DFT results

Mg5Na2Sn3 in I4/mmm (+1.5% (001) biaxial strain) was studied in TPSS, where its DOS within ~0.2 eV of EF equals 0.308 states/eV per atom.
CdSnN2 in P3m1 (at 3 GPa) was studied in PBE+D3(BJ), where its DOS within ~0.2 eV of EF equals 0.164 states/eV per atom and its mean magnitude of the group velocity on the Fermi surface equals 1.812 10⁵ m/s.
GePdPt2Si3Ti in Pm was studied in SCAN, where its DOS within ~0.2 eV of EF equals 0.452 states/eV per atom.
rhombohedral Bi in R-3m was studied in AM05 (remark: doubtful), where its DOS within ~0.2 eV of EF equals 0.069 states/eV per atom.
FeNi in P4/nmm (+1% (110) biaxial strain) was studied in r2SCAN meta-GGA, where its DOS within ~0.2 eV of EF equals 0.844 states/eV per atom, its mean magnitude of the group velocity on the Fermi surface equals 3.464 10⁵ m/s, its spin polarisation near the Fermi level equals -65.51 % and its largest atomic spin magnetic moment equals 2.843 μB. When unstrained Fe0.5Ni0.5 (alloy, Fm-3m) is measured, the ordered moment is 2.54 μB (single crystal, for Fe, 300 K, disordered, neutron scattering).
Within DFT (PBEsol), Fe in Fm-3m (remark: doubtful) is found to have a DOS within ~0.2 eV of EF of 1.599 states/eV per atom, a mean magnitude of the group velocity on the Fermi surface of 3.775 10⁵ m/s, an isotropic shear modulus μ (Hill approximation) of 194.9 GPa, a Young's modulus E in the Hill approximation of 485.1 GPa, an elastic stiffness c11 of 471.4 GPa and an elastic stiffness c12 of 238.9 GPa. Experimentally, Fe (bcc, Im-3m) has a Young's modulus of 197 GPa. Experimentally, Fe (α, Im-3m) has a shear modulus of 80 GPa (298 K).
Within DFT (PBEsol), Ag3CY in Pm-3m (in the ScAg3C lattice) is found to have a DOS within ~0.2 eV of EF of 0.698 states/eV per atom.
Within rVV10, BGaNSb in R3m is found to have a DOS within ~0.2 eV of EF of 0.132 states/eV per atom.
Within r2SCAN+rVV10, ZrTi3Si4 in Pm is found to have a DOS within ~0.2 eV of EF of 0.267 states/eV per atom.
Within DFT (PBE), NbS2Te2W in P3m1 is found to have a DOS within ~0.2 eV of EF of 0.630 states/eV per atom.
Within DFT (PBEsol), ThSb2 in P4/nmm is found to have a DOS within ~0.2 eV of EF of 0.391 states/eV per atom, an isotropic shear modulus μ (Hill approximation) of 32.16 GPa, a Young's modulus E in the Hill approximation of 85.21 GPa, an elastic stiffness c11 of 127.2 GPa, an elastic stiffness c12 of 77.15 GPa and an elastic stiffness c13 of 55.05 GPa.
BiBrW in P-6m2 was studied in DFT-LDA, where its DOS within ~0.2 eV of EF equals 0.797 states/eV per atom.
Within DFT (PBEsol), CoNi2Pt in Pmmm is found to have a DOS within ~0.2 eV of EF of 1.234 states/eV per atom, a mean magnitude of the group velocity on the Fermi surface of 2.575 10⁵ m/s, a spin polarisation near the Fermi level of -65.72 %, a largest atomic spin magnetic moment of 1.789 μB, a direction-averaged Drude plasma frequency of 5.858 eV and a direction-averaged resistivity scaling figure of merit (ρ0λ) of 6.490 10⁻¹⁶ Ω m².
Within DFT (PBE), InLi3 in Fm-3m (in the Li3Hg lattice) is found to have a DOS within ~0.2 eV of EF of 0.380 states/eV per atom and a mean magnitude of the group velocity on the Fermi surface of 8.726 10⁵ m/s.
Within DFT (PBEsol), Co3Ge2SiZr3 in P-6 is found to have a DOS within ~0.2 eV of EF of 0.721 states/eV per atom, a spin polarisation near the Fermi level of 4.67 % and a largest atomic spin magnetic moment of 0.199 μB.
Within DFT (PBE), FeHfTa2 in P4/mmm is found to have a DOS within ~0.2 eV of EF of 0.819 states/eV per atom, a mean magnitude of the group velocity on the Fermi surface of 3.894 10⁵ m/s, a spin polarisation near the Fermi level of 0.29 % and a largest atomic spin magnetic moment of 0.850 μB.
Within DFT (PBEsol), AuBiLi2 in F-43m is found to have a DOS within ~0.2 eV of EF of 0.121 states/eV per atom.
Within optB88-vdW, N2SiZn in P-6m2 is found to have a DOS within ~0.2 eV of EF of 0.270 states/eV per atom and a mean magnitude of the group velocity on the Fermi surface of 4.999 10⁵ m/s.
Within DFT (PBE), B2 PdMn in Pm-3m (remark: not the ground state) is found to have a DOS within ~0.2 eV of EF of 0.535 states/eV per atom, a mean magnitude of the group velocity on the Fermi surface of 6.264 10⁵ m/s, a spin polarisation near the Fermi level of -38.79 % and a largest atomic spin magnetic moment of 3.975 μB. Experiment gives PdMn (CuAuI type, P4/mmm) an ordered moment of 4.4 μB (for Mn, 298 K, neutron diffraction).
cubic Laves phase HfZn2 was studied in vdW-DF-C09 (remark: doubtful: the average over energy may be far from the value at the Fermi level itself, and can even change the other way), where its DOS within ~0.2 eV of EF equals 1.142 states/eV per atom.
Within PBE+SOC, CPbSiSn in Pmm2 (in the GeSiCSn lattice) is found to have a DOS within ~0.2 eV of EF of 0.255 states/eV per atom and a mean magnitude of the group velocity on the Fermi surface of 8.478 10⁵ m/s.
Within TPSS, AuCuSn2 in P-3m1 (-1.2% axial strain in the [0001] direction) is found to have a DOS within ~0.2 eV of EF of 0.315 states/eV per atom and a mean magnitude of the group velocity on the Fermi surface of 11.61 10⁵ m/s.
Within r2SCAN+rVV10, Ni in Fm-3m is found to have a DOS within ~0.2 eV of EF of 1.257 states/eV per atom, a mean magnitude of the group velocity on the Fermi surface of 3.482 10⁵ m/s, a spin polarisation near the Fermi level of -77.47 % and a largest atomic spin magnetic moment of 0.751 μB. In the lab, it shows an ordered moment of 0.62 μB (for Ni, neutron scattering).
NTiW in P31m was studied in DFT (PBE), where its DOS within ~0.2 eV of EF equals 0.423 states/eV per atom, its isotropic shear modulus μ (Hill approximation) equals 152.3 GPa, its Young's modulus E in the Hill approximation equals 385.0 GPa, its elastic stiffness c11 equals 483.4 GPa, its elastic stiffness c12 equals 154.8 GPa and its elastic stiffness c13 equals 180.0 GPa.
Within DFT-LDA, a two-dimensional structure of SeSnTe is found to have a DOS within ~0.2 eV of EF of 0.295 states/eV per atom.
Within DFT (PBEsol), MoN2Zr in R-3m (+0.75% (0001) biaxial strain) is found to have a DOS within ~0.2 eV of EF of 0.551 states/eV per atom, a strain energy of 1.557 meV/atom and an average in-plane stress (tensile positive) of 3.045 GPa.
AlAsCd3Pt3 in Pmm2 was studied in DFT-LDA, where its DOS within ~0.2 eV of EF equals 0.277 states/eV per atom.
Ti3Sn in Pm-3m was studied in DFT (PBE), where its DOS within ~0.2 eV of EF equals 1.424 states/eV per atom and its mean magnitude of the group velocity on the Fermi surface equals 1.841 10⁵ m/s.
Within AM05, ordered KZn0.5Hg0.5Br3 in P4/mmm (pressure: 4.5 GPa) is found to have a DOS within ~0.2 eV of EF of 0.037 states/eV per atom.
CN2Nb4Si in C2/m (+1.5% (001) biaxial strain) was studied in DFT (PBE), where its DOS within ~0.2 eV of EF equals 0.393 states/eV per atom, its strain energy equals 6.538 meV/atom and its average in-plane stress (tensile positive) equals 5.257 GPa.
Within vdW-DF, orthorhombic GeNi in Pnma (-0.75% (001) biaxial strain) is found to have a DOS within ~0.2 eV of EF of 0.336 states/eV per atom.
GaInNSb in Pmm2 was studied in DFT (PBEsol) (remark: doubtful), where its DOS within ~0.2 eV of EF equals 0.300 states/eV per atom.